Calculated properties

Formula  Symmetry  System  Method  Atomic volume [Å^3/atom]  experimental value
SrPdAg4  F-43m  -  DFT-PBEsol  19.4  -
LaNi3ZnAl  P2/m  -  DFT-PBEsol  15.2  -
ScGaAlN3  P3m1  -  PET-OMat-S (machine-learned potential)  9.9  -
Y3RhAl3Ge2  P-62m  -  DFT-PBEsol  19.2  -
ScYO4  Cm  -  DFT-PBEsol  11.5  -
monoclinic gallium(III) sulfide  Cc  +2.4% (001) biaxial strain  DFT-r2SCAN  22.8  unstrained Ga2S3 (Cc): volume 21.34 Å³/atom (294 K, diffraction)
Pb6S5Te  C2/m  -  PET-OMAD-S (machine-learned potential)  27.0  -
AlPTeSe3  P1  -  DFT-r2SCAN  28.8  -
Nb2MoRu4Ir  P4/mmm  -  BEEF-vdW  15.2  -
WPtAu  I4mm  -  DFT-r2SCAN  16.0  -
LiCdTeI  R3m  -  DFT (LDA)  31.7  -
HfBC  P63/mmc  -  r2SCAN+D3(BJ)-ATM  9.3  -